First-principles data

bcc gold(111), 8.4 Å film
functional: PBE+D3
electron work function: 4.91 eV
observed: Au (Fm-3m): work function = 5.3 eV (single crystal, (111) face)

Ba2Bi3(010) [Immm, #71], 11.7 Å film
functional: DFT (PBEsol)
E_surf: 0.49 J/m²

α-germanium monoselenide [Pnma, #62], two-dimensional structure, 2 layers
functional: HSE06@PBE
computed smallest valence-to-conduction band gap at the same k-point: 1.470 eV
observed: GeSe (Pnma): smallest direct gap = 1.52 eV (nanostructure, 4 layers, diffuse reflectance)

Mo4Se3STe4, two-dimensional structure
functional: PET-MAD-S 1.6 (machine-learned potential)
E_form: -0.51 eV per atom

rutile tungsten(IV) oxide(100) [P4_2/mnm, #136], 12.4 Å film
functional: BLYP
remark: doubtful: it includes the strain energy of another functional's geometry
E_surf: 1.47 J/m²

Cd5HgS3Te3 [P3m1, #156]
functional: PET-OMat-S (machine-learned potential)
E_form: -0.43 eV per atom

Na2Au2TeSe [P4mm, #99]
functional: DFT (PBE)
cell volume per atom: 24.1 Å^3/atom

ScGeSbTe4 [R3m]
functional: r²SCAN+rVV10
DOS near E_F (about ±0.4 eV): 0.123 states/eV per atom

LiFeP [P4/nmm, #129], neutral P-site vacancy, 24-atom cell, from the pure elements
functional: DFT (PBEsol)
defect formation enthalpy ΔH_f: 4.20 eV

Zn3O2S(100) [Imm2, #44], 5.2 Å film
functional: DFT (PBE)
E_vac − E_VBM: 5.99 eV

SnO2 (stannic oxide) [P3_221, #154], (0001)-oriented surface, 10.6 Å film
functional: DFT (PBEsol)
E_vac − E_VBM: 7.50 eV
observed: SnO2 (P42/mnm): ionisation energy = 7.9 eV

In3SbBi2 [P3m1, #156], neutral antisite Bi on the Sb sublattice, 24-atom cell
functional: DFT (PBEsol)
remark: doubtful
DOS near E_F (about ±0.4 eV): 0.105 states/eV per atom

ordered Hf0.5Zr0.5S2 [P-3m1, #164], neutral O interstitial defect, under +1.5% of biaxial strain in the (0001) plane, 24-atom cell, from the pure elements
functional: r²SCAN+rVV10
remark: doubtful: it includes the strain energy of another functional's geometry
defect formation enthalpy ΔH_f: -1.28 eV

GaAl5As3P3 [Pmm2, #25]
functional: DFT (PBE)
m_e*: 0.30 mₑ

SnGeSb4Te8 [Cm]
functional: DFT (r2SCAN)
remark: doubtful: it includes the strain energy of another functional's geometry
E_form: -0.11 eV per atom

NaAlSi [P4/nmm], (100) surface, 4.1 Å film
functional: DFT (LDA)
E_surf: 0.75 J/m²